Benchmark for orthorhombic GdAlO3

### Formation energy
| source | value | notes |
|---|---|---|
| DFT-HSE06 | -3.404 eV/atom | calculated |
| DFT (LDA) | -3.689 eV/atom | calculated |
| optB88-vdW | -3.602 eV/atom | calculated |
| DFT-PBE | -3.248 eV/atom | calculated |
| DFT-r2SCAN | -3.579 eV/atom | calculated |
| vdW-DF2 | -3.592 eV/atom | calculated |
| revPBE | -3.069 eV/atom | calculated |
| r2SCAN+D4 | -3.642 eV/atom | calculated |
| r2SCAN+rVV10 | -3.657 eV/atom | calculated |
| optB86b-vdW | -3.514 eV/atom | calculated |
| PBE0 | -3.424 eV/atom | calculated |
| rev-vdW-DF2 | -3.496 eV/atom | calculated |
| vdW-DF-cx | -3.467 eV/atom | calculated |
| DFT-PBEsol | -3.378 eV/atom | calculated |
| lab | -1785 kJ/mol, or -3.7001 eV/atom | formation enthalpy, perovskite, 298 K |

### Static dielectric constant
| source | value | notes |
|---|---|---|
| DFT-PBE | 21.4 | calculated |
| HSE06+D3 | 17.6 | calculated |
| r2SCAN+D4, with HSE06's ε∞ | 18.8 | calculated |
| r2SCAN, with HSE06's ε∞ | 19.1 | calculated |
| r2SCAN+D3, with HSE06's ε∞ | 18.7 | calculated |
| PBE+D3 | 20.2 | calculated |
| DFT (LDA) | 19.1 | calculated |
| RPBE | 22.8 | calculated |
| DFT-HSE06 | 18.7 | calculated |
| revPBE+D3 | 19.9 | calculated |
| PBE0 | 18.7 | calculated |
| revPBE | 22.4 | calculated |
| DFT-PBEsol | 19.9 | calculated |
| BLYP | 22.6 | calculated |
| lab | 19.5 | orthorhombic, microwave frequencies |
| lab | 18.4 | ceramic, at 10 GHz |

### Bulk modulus
| source | value | notes |
|---|---|---|
| r2SCAN+rVV10 | 208 GPa | calculated |
| BLYP | 174 GPa | calculated |
| PBE0 | 203 GPa | calculated |
| BEEF-vdW | 181 GPa | calculated |
| RPA, on the r2SCAN structure | 202 GPa | calculated |
| HSE06+D3 | 214 GPa | calculated |
| DFT-PBEsol | 197 GPa | calculated |
| DFT-r2SCAN | 203 GPa | calculated |
| DFT-PBE | 183 GPa | calculated |
| B3LYP | 193 GPa | calculated |
| r2SCAN, Reuss's bound at 300 K | 194 GPa | calculated |
| optB86b-vdW | 194 GPa | calculated |
| DFT (LDA) | 211 GPa | calculated |
| DFT-HSE06 | 202 GPa | calculated |
| lab | 191 GPa | orthorhombic perovskite, single crystal, single-crystal XRD |